Task: estimate the r2SCAN meta-GGA result for Ga₂ScYO₆ [#164] (+3% biaxial strain in the (10-10) plane, other dimensions held).
Answer: mean distance to the nearest neighbour 2.023 Å, shortest distance from Ga to its first shell of neighbours 1.962 Å and longest distance from Ga to its first shell of neighbours 2.001 Å

Q: What does DFT (PBE) give for FePd4 [R-3m] (on the lattice of FeCu4)?
A: The net moment is 0.68 μB/atom.

Q: What does DFT (PBEsol) give for L12 AgPt₃ [#221]?
A: The energy of formation is 0.03 eV/atom.

Q: What does DFT (PBEsol) give for ZnAl₅O₈ [#216] (on the lattice of Fe5ZnO8)?
A: The density of states within about 0.4 eV of the Fermi level is 0.088 states/eV per atom.

Q: What does PET-OMat-S (machine-learned potential) give for SnGe₄Te₅ [#139] (at 6 GPa)?
A: The volume is 25.4 Å³/atom.

Q: What does DFT (PBEsol) give for BaGaBO3F2 [P-62c] (on the lattice of BaAlBO3F2)?
A: The calculated band gap is 5.32 eV.

Task: estimate the rev-vdW-DF2 result for WNbTe₄ [#187].
Answer: volume 26.0 Å³/atom

Q: What does DFT-LDA give for Ir₂CoRuSi₈ [#10] (on the lattice of RuCoNi2Si8)?
A: The mean distance to the nearest neighbour is 2.262 Å and the mean distance from the Ir site to its 8 nearest neighbours is 2.372 Å.

Task: estimate the DFT-LDA result for Al₂AsP [#115] (+1.5% uniaxial strain along [001]).
Answer: energy relative to the unstrained cell 1.184 meV/atom and uniaxial stress, positive in tension 1.247 GPa

Task: estimate the r2SCAN meta-GGA result for Al₃Sc₂InN₆ [#38].
Answer: hole mass (harmonic mean over directions) 0.659 m_e

Task: estimate the rev-vdW-DF2 result for ReMo₂NbS₈ [#156].
Answer: density of states within about 0.4 eV of the Fermi level 0.397 states/eV per atom, spin polarisation near the Fermi level 6.27 % and largest spin moment on one atom 0.284 μB

Task: estimate the DFT (PBE) result for cesium oxide [#166] (-3% biaxial strain in the (0001) plane, other dimensions held) (remark: doubtful).
Answer: mean electronic relative permittivity 4.732

Task: estimate the DFT (PBE) result for chalcopyrite CuGaSe2 [I-42d] (+0.5% biaxial strain in the (001) plane).
Answer: lowest optical phonon at the zone centre (negative if imaginary) 62.46 cm⁻¹

Q: What does DFT-LDA give for Ti₂SeS [#26]?
A: The volume is 15.4 Å³/atom.

Q: What does DFT (PBEsol) give for V₅Hf₃N₈ [#25]?
A: The energy of formation is -1.38 eV/atom.

Q: What does DFT-LDA give for Pb₃Sn [#156] (at 1.5 GPa)?
A: The volume is 36.3 Å³/atom.

In the lab, ZnSO4 (Pnma) shows a volume of 11.55 Å³/atom (diffraction).
Task: estimate the DFT (PBE) result for zinc sulfate [#216].
Answer: volume 20.3 Å³/atom

Q: What does r2SCAN meta-GGA give for NbHfCSi [#160]?
A: The volume is 14.8 Å³/atom.

Q: What does DFT (PBEsol) give for TiNbO4 [Cmmm]?
A: The density of states within about 0.2 eV of the Fermi level is 0.575 states/eV per atom.

Q: What does vdW-DF-cx give for Sn₂CaSrO₆ [#123]?
A: The mean electron mass is 0.17 m_e.

Task: estimate the DFT (PBEsol) result for NbPbO₃ [#221] (-3.6% biaxial strain in the (001) plane).
Answer: volume 12.6 Å³/atom

In the lab, AgI (F-43m) shows a volume of 34.31 Å³/atom (diffraction).
Task: estimate the PBE+D3(BJ) result for AgI [F-43m].
Answer: volume 34.3 Å³/atom

Task: estimate the DFT (PBEsol) result for a sheet of zirconium nitride chloride.
Answer: electron affinity 4.75 eV

Q: What does WC give for WMo3Se2Te6 [P3m1]?
A: The calculated band gap is 0.59 eV.

Task: estimate the DFT-LDA result for AlInO₃ [#155].
Answer: calculated band gap 2.71 eV

Task: estimate the rev-vdW-DF2 result for a sheet of Hf3TiSe8 (+1% uniaxial strain in its plane, at right angles to a shortest lattice vector, other dimensions held).
Answer: ionization energy 5.59 eV

Task: estimate the HSE06 hybrid DFT result for MnCa₆N₅ [#193] (spins alternating (0001) planes).
Answer: calculated smallest direct gap 2.426 eV and largest spin moment on one atom 2.075 μB

Q: What does DFT (PBEsol) give for Al₂GaN₃ [#156] (remark: without LO-TO splitting)?
A: The top optical phonon is 773 cm-1.

In the lab, PtY (Pnma) shows a formation enthalpy of -208 kJ/mol (powder, direct synthesis calorimetry at 1473 K).
Task: estimate the DFT (PBEsol) result for FeB-type PtY.
Answer: energy of formation -1.23 eV/atom

Experimentally, unstrained GeS (Pnma) has a smallest direct gap of 1.59 eV (single crystal, 295 K, photoreflectance).
Task: estimate the rev-vdW-DF2 result for orthorhombic GeS [Pnma] (+2.4% biaxial strain in the (100) plane).
Answer: calculated smallest direct gap 1.492 eV

Q: What does DFT (PBEsol) give for a sheet of germanium phosphide (-1% biaxial strain in its plane)?
A: The hole mass (harmonic mean over directions) is 0.347 m_e, the energy relative to the unstrained cell is 2.045 meV/atom and the mean in-plane stress, positive in tension is -1.030 N/m.

Q: What does DFT-LDA give for NbHf₂VO₈ [#35]?
A: The net moment is 0.17 μB/atom.